Crystal	Space group	Case	experiment	Functional	Remark	Result
Ag2V2TiSe6	P-31m	-	-	MACE-MPA-0 (machine-learned potential)	-	minimum optical phonon frequency ω_min at the Γ point (imaginary modes negative) -59.35 cm-1
TiNb4Pt3	Cmmm	-	-	GGA-PBEsol	-	electronic density of states near the Fermi level (within about 0.2 eV) 0.846 states/eV per atom
KGaS2	C2	-	-	PET-MAD-S 1.6 (machine-learned potential)	-	V/N 30.7 Å³ per atom
In2PBi	I-42d	-	-	PET-OMAD-S (machine-learned potential)	-	ΔHf -0.04 eV/atom
AgAuIn4	Amm2	-	-	MACE-MPA-0 (machine-learned potential)	-	V/N 24.1 Å³ per atom
YTa4Mn5	P4/mmm	-	-	MS-PBEl	-	electronic density of states near the Fermi level (within about 0.2 eV) 0.754 states/eV per atom; highest spin magnetic moment among all atomic sites 0.001 μB
Ba7Y3C2	Cmmm	-	-	HSE	-	theoretical bandgap 0.00 eV
C2H6Zn	P21/c	at a pressure of 2 GPa	C2H6Zn (P21/c): b = 7.497 Å (single crystal, 150 K, single-crystal X-ray diffraction, on the paper's own axes)	HSE06+D3	doubtful: two programs disagree under rVV10	length of lattice vector b 6.602 Å
MgGaF5	P-1	-	-	r2SCANh	-	theoretical bandgap 6.36 eV
HgMn2Zn2STe4	P1	-	-	SevenNet-0 (machine-learned potential)	-	V/N 29.6 Å³ per atom
InGa2BP4	Imm2	-	-	r²SCAN	-	V/N 19.2 Å³ per atom
Pt3Ni2CuAl6	Cmmm	-	-	r²SCAN	-	V/N 13.4 Å³ per atom
CdBe4S2Se3	I-4m2	-	-	PET-OMat-S (machine-learned potential)	-	K0 72 GPa
Cr2TiW2N5	P3m1	-	-	r²SCAN	-	electronic density of states near the Fermi level (within about 0.2 eV) 0.425 states/eV per atom; spin polarization near the Fermi level 72.95 %; highest spin magnetic moment among all atomic sites 1.688 μB
MgHg2Hf3Ti3Ag3	Cmm2	+1% uniaxial strain along [010], other dimensions held	-	optPBE-vdW	-	theoretical bandgap 0.00 eV
Bi2WO6	Aea2	biaxial ε∥ = -1%, (100) plane	-	HSE	-	longest O bond length in the first coordination shell 2.757 Å; lattice strain perpendicular to the (100) planes 0.420 %
Rb2LiHoF6	Fm-3m	-	-	r2SCAN+SOC	-	net magnetic moment μ 0.40 μB/atom
HfTi7N8O4	Imm2	on the lattice of HfZr7N8O4	-	HSE	-	mean nearest-neighbour distance 1.925 Å; mean bond length between the Ti site and its 5 nearest neighbours 2.110 Å
LiAg2VS3Se	Cm	-	-	GGA-PBEsol	-	minimum optical phonon frequency ω_min at the Γ point (imaginary modes negative) 47.27 cm-1
IrPtAg2Al4	P4mm	-	-	DFT-LDA	-	electronic density of states near the Fermi level (within about 0.2 eV) 0.317 states/eV per atom
In4AlP3SbAs	Cm	P1 configuration, 67% heteroatomic pairs	-	GGA-PBEsol	-	ΔHf -0.19 eV/atom
LiSc2OsO6	P21/c	+1% biaxial strain in the (001) plane	-	GGA-PBEsol	-	V/N 10.4 Å³ per atom
YFe4Cu3O12	Im-3	AFM ↑↑↓↓	-	GGA-PBEsol	doubtful	net magnetic moment μ 0.00 μB/atom
NiPt3Se4	Fmmm	-	-	GGA-PBEsol	-	electronic density of states near the Fermi level (within about 0.2 eV) 0.363 states/eV per atom